Computed values

Compound; Space group; Case; Theory; Atomic volume [A^3/atom]; experiment
AgNaGe; Imm2, orthorhombic; -; r2SCAN; 20.5; -
Al2Ni3Ca; P6/mmm, hexagonal; -; r2SCAN+rVV10; 14.8; -
DySe2; P4/nmm, tetragonal; -; r2SCAN+rVV10; 22.4; -
Ca6GeO8; Fm-3m; -; HSE06; 13.8; -
In2Mg7; P-31m, trigonal; -; r2SCAN; 22.8; -
Sr3NiZn2; Pnma; -; r2SCAN; 29.9; -
Zn3NdAs3; Ama2, orthorhombic; -; r2SCAN; 21.9; -
TiTeSe; P3m1; -; r2SCAN+D4; 25.1; -
Hf8Zn7MgF48; R-3, rhombohedral; -; PBE0; 16.3; -
AlCd2AgS4; I-42m, tetragonal; -; r2SCANh; 23.2; -
CoLaAsH; P4/nmm, tetragonal; -; r2SCAN; 16.2; -
MoVCrO7; P-1, triclinic; -; r2SCANh; 13.8; volume = 13.93 Å³/atom (293 K, diffraction)
NbSeS; P-3m1; no spin; r2SCAN+rVV10; 20.8; -
chalcopyrite AlAgTe2; -; -; r2SCAN; 30.7; volume = 29.31 Å³/atom (diffraction)
HfZr7; Immm; -; r2SCAN; 23.1; -
Sc5SbSe5; C2/m, monoclinic; -; r2SCAN+rVV10; 22.7; -